LDA gives a sheet of In4Te2SeS [Pm] (1 layer) an ionization potential of 5.89 eV.
PBE+D3(BJ) gives a freestanding sheet of BiSbTe3 [P21/m, #11] (2 layers thick) an ionization potential of 4.81 eV.
LDA predicts that ZnSiSb2(11-20) [P3m1, #156] (4.3 Å thin film) has an ionization potential of 5.16 eV.
LAK gives matlockite PbFCl(100) (10.0 Å thin film) an ionization potential of 6.56 eV.
r²SCAN predicts that a freestanding sheet of 3R-molybdenum disulphide [R3m, #160] (2 layers thick) (remark: doubtful) has an ionization potential of 5.53 eV. Measurements on MoS2 (2H monolayer, P63/mmc) find an ionisation energy of 6.02 eV (monolayer, UPS).
r²SCAN predicts that Al2Ga3As4Sb(010) [Imm2, #44] (8.3 Å thin film) has an ionization potential of 5.07 eV.
HSEsol predicts that the (010) surface of AgBiS [Pnma] (6.6 Å film) has an ionization potential of 5.30 eV.
HSE06 predicts that a freestanding sheet of Mg2SiSe6S [R3, #146] (1L) (remark: doubtful) has an ionization potential of 6.28 eV.
PBEsol gives AlTlPAs(11-20) [P3m1, #156] (6.2 Å thin film) an ionization potential of 5.23 eV.
PBEsol+D3(BJ) gives a freestanding sheet of cadmium chloride (CdCl2) [R-3m, #166] (1L) an ionization potential of 7.94 eV.
PBEsol gives ZnHgCdSe3(11-20) [P3m1, #156] (4.3 Å thin film) an ionization potential of 5.68 eV.
HSE06@PBE gives a freestanding sheet of monoclinic indium monoselenide [C2/m, #12] (4 layers thick) an ionization potential of 5.82 eV.